Simulation summary

formula	space group	case	functional	remark	result	experiment
Ti$_8$Si$_2$C$_3$N$_3$	No. 164	$\mathrm{Sn_{Si}}$, 25% Sn	r²SCAN	-	lattice parameter a 3.042 Å; cell parameter along the c axis 22.82 Å; doped-site bond distance d$_{avg}$, averaged over the 12 nearest neighbours 2.988 Å; lattice volume change on a per-atom basis 2.058 %	-
CsHgInCl6	P312	(11-20) surface, 6.8 Å film	GGA-PBEsol	-	VBM depth below vacuum 7.49 eV	-
(100) CsHg$_2$InSe$_4$ surface	No. 23	13.7 Å film	SOGGA	-	calculated lowest direct band-gap energy E$_{dir}$ 1.766 eV	-
CaRhAsF	No. 129	$\mathrm{V_{Ca}}^{0}$, 32-atom cell	r²SCAN	-	mean outward displacement of first-shell atoms from the defect site 0.221 Å; largest displacement magnitude among host-lattice atoms 0.222 Å	-
H$_4$MnO$_2$Cl$_2$	No. 12	$\mathrm{Cu_{i}}^{0}$, 36-atom cell, from the pure elements	r²SCAN	not the ground state	defect formation energy 3.44 eV	-
Cu$_2$HgSiSe$_2$Te$_2$	No. 5	$\mathrm{As_{Se}}$, 1 in 8	HSE	-	energy of substitution 1.29 eV	-
(100) Ca$_2$Pt$_2$Ge surface	No. 43	4.9 Å film	r²SCAN+SOC	-	average DOS within approximately ±0.2 eV of the Fermi level 0.496 states/eV per atom	-
NiTi	No. 11	-	DFT-LDA	-	mean atomic volume 12.9 Å³ per atom	volume 13.69 Å³/atom (diffraction)
KBr3	P-1	-	HSE12	-	calculated E$_g$ 2.55 eV	-
Cu3Au-type VPt$_3$	-	$\mathrm{Mg_{Pt}}$, 16.7% Mg	GGA-PBEsol	-	average DOS within approximately ±0.4 eV of the Fermi level 0.933 states/eV per atom; degree of spin polarisation around E$_F$ 71.42 %; total magnetic moment per cell 4.03 μB; largest local magnetic moment (spin contribution) 1.831 μB	-
Mg$_3$Hf$_2$	No. 166	$\mathrm{V_{Mg}}^{0}$ (next to 12 Mg), 35-atom cell	r²SCAN	-	mean outward displacement of first-shell atoms from the defect site -0.021 Å; largest displacement magnitude among host-lattice atoms 0.029 Å	-
BiTeSe$_4$	No. 2	two-dimensional structure, 3 layers	HSE06+D3(BJ)	-	calculated E$_g$ 0.00 eV	-
thallium gallium diselenide (TlGaSe$_2$)	No. 140	(100) surface, 15.9 Å film	DFT-LDA	doubtful: it includes the strain energy of another functional's geometry	γ$_{surf}$ 0.27 J/m2	-
Cr3GeC	Cmcm	Si substituting for Ge, 1 in 6	HSEsol	-	average DOS within approximately ±0.4 eV of the Fermi level 0.281 states/eV per atom; degree of spin polarisation around E$_F$ -8.29 %; largest local magnetic moment (spin contribution) 1.849 μB	-
(11$\bar{2}$0) ZnReF$_6$ surface	No. 148	5.2 Å film	HSE	-	VBM depth below vacuum 7.26 eV	-
AgCu$_2$PS$_4$	No. 31	$\mathrm{Co_{P}}$, 1 in 4	HSE	-	calculated largest eigenvalue gap in the neighborhood of the Fermi level 1.281 eV; calculated ε(lowest unoccupied) − ε(highest occupied) 0.939 eV	-
(001) beta-osmium tetraphosphide surface	-	4.7 Å film	HSE	doubtful: it includes the strain energy of another functional's geometry	γ$_{surf}$ 1.82 J/m2	-
iridium pernitride (IrN$_2$)	No. 14	$\mathrm{Al_{N}}$ (site 1 of 2), 1 in 24	PET-MAD-S 1.6 (machine-learned potential)	-	energy of substitution 2.00 eV	-
Ru$_2$PtNiAl$_4$	No. 123	-	PET-OMat-S (machine-learned potential)	without LO-TO splitting	highest optical phonon frequency at Γ 395 cm^-1	-
tin sesquioxide (Sn$_2$O$_3$)	No. 12	two-dimensional structure, 2 layers	r²SCAN+D3(BJ)	-	calculated lowest direct band-gap energy E$_{dir}$ 2.369 eV	-
Y$_4$Fe$_4$InGa	No. 12	-	r²SCAN	-	bulk modulus B 86 GPa	-
(11$\bar{2}$0) Ti$_2$Mo$_3$ surface	No. 166	8.8 Å film	HSE	doubtful: it includes the strain energy of another functional's geometry	γ$_{surf}$ 2.54 J/m2	-
Cu2SnCl6	R3	Pb substituting for Cu (site 2 of 2), 1 in 8	r²SCAN+rVV10	-	total magnetic moment per cell 1 μB; largest local magnetic moment (spin contribution) 0.209 μB	-
Pd4MgAl3	Im-3m	-	r²SCAN	-	average DOS within approximately ±0.4 eV of the Fermi level 0.332 states/eV per atom; G$_{Hill}$ 50.05 GPa; VRH-averaged elastic modulus E 135.6 GPa; Poisson's ratio (Voigt–Reuss–Hill average) 0.354; speed of sound (longitudinal, polycrystalline) 5.399 km/s; v$_t$ (polycrystal) 2.565 km/s	-